First-principles data

r2SCAN, for the best-conducting or the mean polarisation predicts that Sn₂CuSr [Cmcm, orthorhombic] has an energy of the lowest plasmon for the best-conducting or the mean polarisation of 12.06 eV.

In the lab, InTe (P63/mmc) shows a band gap of 2.1 eV (film, 1 layer, scanning tunnelling spectroscopy). GW (G0W0 from r2SCAN) predicts that indium monotelluride [P6₃/mmc, hexagonal] (start: r²SCAN) has a computed band gap of 1.1 eV.

r2SCAN+rVV10 gives RaAsS₃ [Cmc2₁, orthorhombic] an energy of formation of -1.1 eV per atom.

r2SCAN gives half-Heusler BiCuMg [F4̄3m, cubic] a volume of 21 Å³ per atom.